Calculated properties

In2B4N3P3 [No. 21] by PBEsol → DOS within ~0.4 eV of EF 0.222 states/eV per atom
WCdAl2 [No. 139] by r2SCAN → DOS within ~0.4 eV of EF 0.122 states/eV per atom, maximum zone-centre vibrational frequency of the computational cell 350.4 cm-1
Ca2CdPd2 [No. 12] by HSE06 → DOS within ~0.4 eV of EF 0.356 states/eV per atom
Mn3Sn [No. 99] by r2SCAN → DOS within ~0.4 eV of EF 0.717 states/eV per atom, largest on-site spin moment 3.856 μB [expt.: Mn3Sn (P63/mmc): ordered moment 3 μB (for Mn, by neutron diffraction)]
AlNi3Pt4 [I4/mmm] by r2SCAN → DOS within ~0.4 eV of EF 0.822 states/eV per atom, degree of spin polarisation around EF -54.06 %, maximum zone-centre vibrational frequency of the computational cell 296.5 cm-1, largest on-site spin moment 0.945 μB
Ni2PtAg3Bi6 [No. 148], (0001) biaxial strain, ε = -1% by WC → DOS within ~0.4 eV of EF 0.398 states/eV per atom
BaCo2O6 [No. 162] by r2SCAN → DOS within ~0.4 eV of EF 0.380 states/eV per atom, degree of spin polarisation around EF -97.81 %, maximum zone-centre vibrational frequency of the computational cell 681.7 cm-1, largest on-site spin moment 1.116 μB
HfAgZn2 [No. 71] by WC → DOS within ~0.4 eV of EF 0.404 states/eV per atom